DFT results

K2ZnSn2Se6 (space group P4/ncc) (on the r2SCAN+rVV10 structure) was studied in CAM-B3LYP, where its theoretical Eg (direct) equals 5.19 eV.
Tl₃VS₄ (space group I4̄3m) was studied in LAK, where its theoretical Eg (direct) equals 2.35 eV. Measurements on Tl3VS4 (I-43m) find a band gap of 1.76 eV (cubic, photoconductivity).
scheelite-type SrMoO₄ (space group I4₁/a) was studied in BLYP, where its theoretical Eg (direct) equals 3.65 eV.
Within r2SCAN0, LuCd₄O(BO₃)₃ (space group Cm) is found to have a theoretical Eg (direct) of 5.06 eV.
Within r2SCAN0, Bi₁₂SiO₂₀ (space group I23) (structure relaxed at the r²SCAN level) is found to have a theoretical Eg (direct) of 4.92 eV.
Within QSGW with the vertex, SbSeI (space group Pnma) (r2SCAN+rVV10 optimized structure) is found to have a theoretical Eg (direct) of 2.26 eV.
Ag2MoI4O14 (space group C2/c) was studied in r2SCAN0, where its theoretical Eg (direct) equals 4.64 eV.
rock-salt CrN (space group Fm3̄m) was studied in MS2, where its theoretical Eg (direct) equals 0.99 eV.
Within r2SCANh, barite-type PbSO₄ is found to have a theoretical Eg (direct) of 5.78 eV.
stibnite Sb2S3 (space group Pnma) (on the r2SCAN+rVV10 structure) was studied in G0W0 from r2SCAN, plus r2SCAN's shift by spin-orbit coupling, where its theoretical Eg (direct) equals 1.93 eV. When it is measured, the smallest direct gap is 1.72 eV (single crystal, direct, optical absorption).
Within vdW-DF2, orthorhombic Sb₂Se₃ is found to have a theoretical Eg (direct) of 0.78 eV. When it is measured, the smallest direct gap is 1.17 eV (orthorhombic, 298 K).
Within B3LYP, tetragonal Cd₃P₂ is found to have a theoretical Eg (direct) of 0.79 eV. As measured, it has a band gap of 0.5 eV (bulk).
Within r2SCAN0, ScSI (space group Pmmn) (r2SCAN+rVV10 optimized structure) is found to have a theoretical Eg (direct) of 3.67 eV.
Within HSEsol, LiV₃O₈ (space group P2₁/m) is found to have a theoretical Eg (direct) of 3.42 eV.
rock-salt SrTe (r2SCAN+rVV10 optimized structure) was studied in DD-RSH-CAM with spin-orbit coupling, where its theoretical Eg (direct) equals 3.48 eV. Experimentally, it has a smallest direct gap of 3.6 eV (optical spectroscopy).
alpha-InCl (space group P213) (on the r2SCAN+rVV10 structure) was studied in G0W0 from r2SCAN, plus r2SCAN's shift by spin-orbit coupling, where its theoretical Eg (direct) equals 3.23 eV.
chalcopyrite AgAlTe₂ was studied in r2SCAN0, where its theoretical Eg (direct) equals 3.10 eV. Experiment gives it a band gap of 2.27 eV (chalcopyrite, direct).
t-Na₃PS₄ was studied in PBE0, where its theoretical Eg (direct) equals 4.17 eV. As measured, it has a band gap of 4.05 eV (powder, UV-vis diffuse reflectance).
Within r2SCANh, YCd₄O(BO₃)₃ (space group Cm) is found to have a theoretical Eg (direct) of 3.71 eV.
FeGa₃ (space group P4₂/mnm) was studied in HSE06, where its theoretical Eg (direct) equals 1.53 eV.
YAB (YAl₃(BO₃)₄) was studied in PBE+D3, where its theoretical Eg (direct) equals 5.53 eV. As measured, it has an optical gap of 7.5 eV (ultraviolet transmission cutoff).
Within B3LYP, B1 LiBr is found to have a theoretical Eg (direct) of 6.43 eV. Experiment gives it a band gap of 7.6 eV (NaCl structure).
Within PBE0, ferroelectric SrBi₂Nb₂O₉ (structure relaxed at the r²SCAN level) is found to have a theoretical Eg (direct) of 4.38 eV. In the lab, SrBi2Nb2O9 (Cmc21) shows a band gap of 3.43 eV (orthorhombic).
rock-salt BaTe (r2SCAN+rVV10 optimized structure) was studied in PBE0, where its theoretical Eg (direct) equals 3.37 eV.
Within G0W0 from r2SCAN, zinc-blende GaAs (space group F-43m) (on the r2SCAN structure) is found to have a theoretical Eg (direct) of 1.45 eV. In the lab, GaAs (F-43m) shows a band gap of 1.42 eV (cubic, direct).
Tl₃PS₄ (space group Pnma) was studied in r2SCAN+rVV10, corrected for spin-orbit coupling, where its theoretical Eg (direct) equals 2.03 eV. When it is measured, the band gap is 2.2 eV (from P K emission and absorption edges, error 0.3 eV, X-ray emission and absorption).
Within HSE06, α-SnO (space group P4/nmm) is found to have a theoretical Eg (direct) of 2.68 eV. In the lab, SnO (P4/nmm) shows a smallest direct gap of 2.27 eV.
rhombohedral GeTe was studied in vdW-DF3-opt2, where its theoretical Eg (direct) equals 0.70 eV.
Within r2SCAN0, Sr₂CaWO₆ (space group P2₁/c) is found to have a theoretical Eg (direct) of 5.83 eV. As measured, it has a band gap of 3.51 eV (double perovskite, powder, optical gap quoted from earlier work).
Within r2SCAN+rVV10, stolzite (PbWO₄) is found to have a theoretical Eg (direct) of 3.67 eV. Experiment gives it an optical gap of 4.3 eV (exciton peak from polarized reflectivity).
Within r2SCAN+D3, chalcopyrite CuGaS₂ (space group I4̄2d) is found to have a theoretical Eg (direct) of 1.34 eV. Experimentally, it has a band gap of 2.49 eV.
Within CAM-B3LYP, PbBiO2Cl (space group Cmcm) (on the r2SCAN structure) is found to have a theoretical Eg (direct) of 5.87 eV. Experimentally, PbBiO2Cl (Cmcm) has an optical gap of 2.45 eV (at an unstated temperature, by diffuse reflectance, on a powder).